Simulation summary

Ba2TlPCl2 [P-6m2], +4.5% biaxial strain in the (0001) plane, other dimensions held; MS2 (remark: doubtful); hole mass (harmonic mean over directions) 3.907 m_e
C40 tantalum disilicide [P6422], +2% uniaxial strain along [11-20]; r2SCAN; lattice constant c 6.537 Å; density 8.968 g/cm³; mean distance to the nearest neighbour 2.567 Å; shortest distance from Ta to its first shell of neighbours 2.602 Å; longest distance from Ta to its first shell of neighbours 2.876 Å; mean transverse strain -0.288 %; vs measured: unstrained TaSi2 (P6222): a = 4.77, c = 6.55 Å; unstrained TaSi2 (hexagonal, P6222): density = 9.14 g/cm³ (theoretical density)
Mn6Cu2In [Immm]; r2SCAN (remark: not the ground state; doubtful); volume 11.8 Å³/atom
K2CdSiTe4 [I-42m], I-42m order with 33% unlike pairs; r2SCAN+SOC (remark: doubtful: it includes the strain energy of another functional's geometry); energy relative to the I-42m order with 100% unlike pairs 80.11 meV/atom
B6As5Sb [Pm], -2% biaxial strain in the (100) plane; PBEsol+D3(BJ); calculated smallest direct gap 0.953 eV
Sc2MnCuPb4 [Amm2]; GAM; net magnetic moment 0.43 μB/atom
La2PbSnO6 [R3]; HSE06; formation energy -2.47 eV/atom
orthorhombic Bi2Se3 [Pnma]; r2SCAN; lattice constant a 12.35 Å; lattice constant b 4.136 Å; lattice constant c 11.63 Å; density 7.321 g/cm³; mean distance to the nearest neighbour 2.769 Å; shortest distance from Se to its first shell of neighbours 2.714 Å; vs measured: a = 11.83, b = 4.09, c = 11.62 Å (diffraction, on the paper's own axes); Bi2Se3 (tetradymite, R-3m): density = 7.51 g/cm³
La3Ru2Si3 [C2/m]; r2SCAN; volume 23.3 Å³/atom
MnCo7 [Fm-3m]; MEAM (force field); volume 11.1 Å³/atom
CdMg3Se2Te2 [R3m]; HSE06; calculated smallest direct gap 2.111 eV
CaLaPd2As2 [P-3m1]; PET-OMat-S (machine-learned potential); shear modulus (Hill average) 26.93 GPa; Young's modulus (Hill average) 72.16 GPa; elastic constant C11 144.2 GPa; elastic constant C12 94.23 GPa; elastic constant C13 42.86 GPa; elastic constant C33 82.71 GPa
dicadmium stannate (Cd2SnO4) [C2/m]; HSE06; calculated band gap 1.92 eV
InAl3STe5 [Cm], at 4.5 GPa; rVV10; calculated smallest direct gap 0.454 eV
Ga2AlNSb2 [P3m1]; r2SCAN; formation energy 0.08 eV/atom
CaGaPb [P63/mmc]; PBEsol; volume 25.9 Å³/atom
Fe2Hf3Si4 [C2/m]; PBEsol; volume 14.7 Å³/atom
V6CuTeSe [P-6]; SevenNet-l3i5 (machine-learned potential) (remark: doubtful: it relaxed to a cell whose proportions differ from the given one's by over 8%); formation energy -0.06 eV/atom
C3HClO3 [P21/c]; PBEsol+D3; calculated band gap 4.50 eV
Ti2TaCu [I4/mmm]; PET-OMat-S (machine-learned potential) (remark: without LO-TO splitting); highest zone-center phonon frequency 289 cm-1
ZrCoNi2Al4 [P4/mmm]; r2SCAN; density of states within about 0.2 eV of the Fermi level 0.480 states/eV per atom
Re5S2Se4Te4 [P3m1]; r2SCAN+rVV10; density of states within about 0.4 eV of the Fermi level 0.738 states/eV per atom
LaOsAl4 [Pmma]; PBEsol; density of states within about 0.4 eV of the Fermi level 0.417 states/eV per atom
In2ZrSe3 [P21/m], +2.4% biaxial strain in the (010) plane; rev-vdW-DF2; volume 28.3 Å³/atom
Ti4CoHg3 [P4/mmm]; r2SCAN; volume 17.4 Å³/atom
Y3Co2Zn [P4/mmm]; HSE06 (remark: doubtful); shear modulus (Hill average) 43.96 GPa; Young's modulus (Hill average) 107.2 GPa; elastic constant C11 124.4 GPa; elastic constant C12 26.50 GPa; elastic constant C13 40.17 GPa; elastic constant C33 109.2 GPa
Hf4ZrMn5 [P4/mmm]; PET-OMat-S (machine-learned potential); elastic constant C44 41.00 GPa; Poisson's ratio (Hill average) 0.332; longitudinal speed of sound in a polycrystal 4.222 km/s; transverse speed of sound in a polycrystal 2.119 km/s; elastic Debye temperature 280.8 K
CaSn2S3 [P-3m1], at 3 GPa; LDA; onset of strong absorption (10 per μm) 1.774 eV; reflectance at 589 nm 42.22 %; refractive index at 589 nm 4.547; extinction coefficient at 589 nm 0.841; refractive index at 193 nm 1.049; extinction coefficient at 193 nm 1.933
Mn2AgSnS4 [I-4]; LDA; net magnetic moment 0.00 μB/atom
Nb6Ga2C [I4/mmm]; PBEsol; volume 15.9 Å³/atom
Sc5HfAu4 [P4/mmm]; HSE06; formation energy -0.66 eV/atom
ZnBi2S4 [P-3m1]; r2SCAN+D3(BJ); formation energy -0.42 eV/atom